With DFT-HSE06, we obtain for HfMn2O6 [P-31m] (remark: not the ground state) a V/N of 10.2 A^3/atom.
Calculations on Cs4AuHCl2 [P2/m] (+0.5% uniaxial strain along [010]) with PET-MAD-S 1.6 (machine-learned potential) yield a V/N of 41.7 A^3/atom.
With DFT-r2SCAN, we obtain for Fe7Ni [R-3m] a V/N of 11.6 A^3/atom.
Calculations on Mg2ZnCdHf2O8 [Imm2] with r2SCAN+D3(BJ)-ATM yield a V/N of 12.1 A^3/atom.
Measurements on LiCo2Ge (Fm-3m) find a volume of 11.41 Å³/atom (diffraction). With DFT-PBEsol, we obtain for LiCo2Ge [Fm-3m] a V/N of 10.6 A^3/atom.
As measured, Rb2LiGaF6 (R-3m) has a volume of 14.17 Å³/atom (diffraction). Calculations on Rb2LiGaF6 [Fm-3m] with DFT-r2SCAN yield a V/N of 13.6 A^3/atom.
With vdW-DF3-opt1, we obtain for barium oxide [F-43m] a V/N of 25.7 A^3/atom.
With DFT-PBEsol, we obtain for ZrTiPd [P4/mmm] a V/N of 17.5 A^3/atom.
With MACE-MPA-0+D3(BJ) (machine-learned potential), we obtain for Lu2SSeH2 [P-3m1] a V/N of 14.6 A^3/atom.
Calculations on ordered Mg0.5Zn0.5Te [I-42d] with DFT-PBEsol yield a V/N of 30.6 A^3/atom.
Calculations on PdFeOTe [P4/nmm] (-0.5% uniaxial strain along [110]) with DFT-PBEsol yield a V/N of 15.5 A^3/atom.
With DFT-r2SCAN, we obtain for Nb5Ag [Cmmm] (-1.5% uniaxial strain along [100]) a V/N of 17.8 A^3/atom.
With DFT (LDA), we obtain for LaSn2Ge2 [P-3m1] a V/N of 25.4 A^3/atom.
With DFT-PBEsol, we obtain for Sc4HfTiIr6 [C2/m] a V/N of 16.1 A^3/atom.
Calculations on TaNbCo4Al6 [I4/mmm] (+0.5% biaxial strain in the (100) plane) with r2SCAN+SOC yield a V/N of 13.1 A^3/atom.
Calculations on ordered Sr0.8Ca0.2S [I4/mmm] with WC yield a V/N of 26.0 A^3/atom.
Measurements on BiVO4 (Pbcn) find a volume of 13.44 Å³/atom (diffraction). With PET-OMat-S+D3(BJ) (machine-learned potential), we obtain for tetragonal scheelite bismuth vanadate [I4_1/a] a V/N of 12.9 A^3/atom.
With DFT (LDA), we obtain for RbNa2BN2 [I4/mmm] a V/N of 14.9 A^3/atom.
Calculations on Pt2CuAl [Cmmm] with optPBE-vdW yield a V/N of 14.3 A^3/atom.
Calculations on zincblende beryllium selenide with rSCAN yield a V/N of 17.1 A^3/atom.
When unstrained Au (Fm-3m) is measured, the volume is 16.96 Å³/atom (diffraction). Calculations on face-centered cubic gold (-3% uniaxial strain along [001]) with PET-MAD-S 1.6 (machine-learned potential) yield a V/N of 17.8 A^3/atom.
With DFT-PBEsol, we obtain for RbSrBi [P4/nmm] a V/N of 46.4 A^3/atom.
Calculations on CaLa2InS [P4/mmm] with SevenNet-0 (machine-learned potential) yield a V/N of 32.2 A^3/atom.
Calculations on α-oxygen [C2/m] (at 4.5 GPa) with rVV10 yield a V/N of 12.7 A^3/atom.
With DFT-r2SCAN, we obtain for Pb6CdSTe6 [R3m] (+1.5% biaxial strain in the (0001) plane) a V/N of 33.0 A^3/atom.
Calculations on LaPtSbO6 [P312] (+1.6% biaxial strain in the (0001) plane) with MACE-MPA-0 (machine-learned potential) yield a V/N of 14.5 A^3/atom.
With r2SCAN+SOC, we obtain for SrMgZnGa2 [I-4m2] (+1.5% biaxial strain in the (110) plane) a V/N of 22.4 A^3/atom.
When unstrained Li2Te (Fm-3m) is measured, the volume is 22.93 Å³/atom (diffraction). Calculations on antifluorite lithium telluride (-1.5% biaxial strain in the (001) plane) with PBEsol+D3(BJ) yield a V/N of 20.8 A^3/atom.
With SevenNet-0 (machine-learned potential), we obtain for PtPd3Mn4 [I4/mmm] (remark: doubtful: it relaxed to a cell whose proportions differ from the given one's by over 8%) a V/N of 15.3 A^3/atom.
With HISS, we obtain for Sc2Ga2AlAs5 [I-4m2] a V/N of 24.9 A^3/atom.
When SrSnO3 (Pnma) is measured, the volume is 13.07 Å³/atom (diffraction). With rigid-ion Morse (force field), we obtain for strontium stannate [C2/m] (remark: doubtful: it relaxed to a cell whose proportions differ from the given one's by over 8%) a V/N of 14.7 A^3/atom.
With DFT-HSE06, we obtain for SnGeTiO6 [P312] a V/N of 10.4 A^3/atom.